Simulation summary

1. fcc titanium: DFT (PBE) bulk modulus 108 GPa; vs observed: Ti (P63/mmc): bulk modulus 106 GPa (298 K)
2. AlB2-type vanadium diboride (P6/mmm, No. 191), (0001) in-plane biaxial strain of -1%: BLYP density of states within about 0.2 eV of the Fermi level 0.466 states/eV per atom, mean Fermi velocity 4.448 10⁵ m/s, energy relative to the unstrained cell 3.426 meV/atom, mean in-plane stress, positive in tension -6.855 GPa
3. zinc blende silver bromide, (001) in-plane biaxial strain of +1%: SevenNet-0 (machine-learned potential) volume 31.6 Å³ per atom; vs observed: unstrained AgBr (Fm-3m): volume 24.04 Å³/atom (diffraction)
4. MgRuAs$_{2}$ (R3m, No. 160), lattice fixed to that of MgRuP$_{2}$: PW91 density of states within about 0.2 eV of the Fermi level 0.762 states/eV per atom, mean Fermi velocity 3.866 10⁵ m/s
5. NiAuSn$_{8}$ (C222, No. 21): DFT (PBE) density of states within about 0.2 eV of the Fermi level 0.388 states/eV per atom
6. GeBi$_{3}$SbS$_{7}$ (P3m1, No. 156): optB86b-vdW (remark: doubtful: it includes the strain energy of another functional's geometry) formation energy -0.43 eV per atom
7. W3NbO8 (P2/m): DFT (PBE) density of states within about 0.4 eV of the Fermi level 0.397 states/eV per atom, shear modulus (Hill average) 135.2 GPa, Young's modulus (Hill average) 347.9 GPa
8. Fe$_{2}$PtNi (Pmmm, No. 47): revPBE density of states within about 0.2 eV of the Fermi level 0.595 states/eV per atom, mean Fermi velocity 4.302 10⁵ m/s, spin polarisation near the Fermi level -41.98 %, largest spin moment on one atom 2.727 μB
9. Sc$_{3}$Y$_{2}$Al$_{3}$N$_{8}$ (Cm, No. 8), -2.4% (010) biaxial strain, out-of-plane dimension fixed: DFT (PBE) electron effective mass 0.39 electron masses
10. Pd$_{3}$AuSn$_{2}$ (P$\bar{3}$m1, No. 164), uniaxially strained by -1% along [1$\bar{1}$00]: PW91 volume 18.1 Å³ per atom
11. As2S3, sheet, -1% uniaxial strain in its plane, at right angles to a shortest lattice vector: DFT (PBEsol) electron affinity 3.48 eV
12. In$_{3}$As$_{2}$Sb (P3m1, No. 156): PET-OMAD-S (machine-learned potential) shear modulus (Hill average) 21.65 GPa, Young's modulus (Hill average) 56.35 GPa, elastic constant C11 80.79 GPa, elastic constant C12 31.57 GPa, elastic constant C13 28.31 GPa, elastic constant C33 87.85 GPa
13. BeCd$_{3}$S$_{2}$Se$_{2}$ (P3m1, No. 156): revPBE volume 25.3 Å³ per atom
14. BaIn2Al2 (Imm2), +3.6% biaxial strain in the (001) plane: DFT (PBEsol) density of states within about 0.2 eV of the Fermi level 0.346 states/eV per atom, energy relative to the unstrained cell 13.85 meV/atom, mean in-plane stress, positive in tension 2.103 GPa
15. nickel germanide (NiGe) (P2$_{1}$3, No. 198): DFT (PBEsol) formation energy -0.24 eV per atom
16. Fe$_{2}$Co$_{3}$Ni$_{3}$ (Pmmm, No. 47), (001) in-plane biaxial strain of +3%: CHGNet 0.3.0 (machine-learned potential) volume 11.1 Å³ per atom